DFT results

Calculations on Ag8Cu8Zn8Sn7ReSe32 (I-4, no. 82) with HSE06 yield a calculated bandgap of 0.37 eV. With HSE06, we obtain for BaV3O8 (P21/m, no. 11) a calculated bandgap of 3.18 eV. Calculations on Ag6GeO4(SeO4) (I41/amd, no. 141) with HSE06 yield a calculated bandgap of 0.72 eV. Calculations on KSrVO4 (Pnma, no. 62) with G0W0 with spin-orbit coupling yield a calculated bandgap of 6.63 eV. Calculations on Cu16Cd7ZnSi8S32 (Cm) with HSE06 yield a calculated bandgap of 2.37 eV. Calculations on β-AgVO3 (Cm) with HSE06 yield a calculated bandgap of 2.73 eV. As measured, Zr4Rh2O (Fd-3m) has a band gap of 0 eV (metallic, no gap). With r²SCAN, we obtain for η-carbide-type Zr4Rh2O a calculated bandgap of 0.00 eV. Calculations on Ca2InCl5 (Cmcm, no. 63) with HSE06 yield a calculated bandgap of 4.39 eV. With HSE06, we obtain for ordered In0.5Al0.5Sb (P-4m2, no. 115) a calculated bandgap of 1.27 eV. With HSE06, we obtain for cubic perovskite KMgF3 a calculated bandgap of 9.61 eV. Calculations on RbScW2O8 (P-3m1, no. 164) with HSE06 yield a calculated bandgap of 5.74 eV. With DD-r²SCANH with spin-orbit coupling, we obtain for kukharenkoite-(La) (Ba2La(CO3)3F) a calculated bandgap of 8.64 eV. With HSE06, we obtain for SrMgF4 (Cmc21, no. 36) a calculated bandgap of 9.12 eV. Calculations on InSiSe3 (R-3, no. 148) with r²SCAN yield a calculated bandgap of 1.36 eV. Calculations on Ba2Pb(AsO4)2 (R-3m, no. 166) with HSE06 with spin-orbit coupling yield a calculated bandgap of 4.89 eV. In the lab, Ag2CdGeS4 (orthorhombic) shows a band gap of 2.32 eV. With an optimally tuned hybrid with spin-orbit coupling, we obtain for Ag2CdGeS4 (Pmn21) a calculated bandgap of 2.08 eV. With HSE06, we obtain for LiMoSbO6 (Pna21, no. 33) a calculated bandgap of 3.84 eV. With HSE06, we obtain for BaGe7P10 (P1, no. 1) a calculated bandgap of 1.33 eV. With G0W0 with spin-orbit coupling, we obtain for Ag6MgS4 (P42/nmc, no. 137) a calculated bandgap of 1.71 eV. With HSE06, we obtain for Ba2SbI (R-3m, no. 166) a calculated bandgap of 1.53 eV. With GW (G0W0 from r²SCAN), we obtain for YTa3N6 (P21/m, no. 11) (start: r²SCAN) a calculated bandgap of 1.26 eV. Experiment gives MgZn2O3 (alloy, P63mc) a band gap of 3.99 eV (film, optical transmission). Calculations on MgZn2O3 (Immm, no. 71) with r²SCAN yield a calculated bandgap of 1.12 eV. Calculations on KCdB3O6 (C2/c, no. 15) with HSE06 yield a calculated bandgap of 5.57 eV. With HSE06, we obtain for KNO3 phase II a calculated bandgap of 4.96 eV.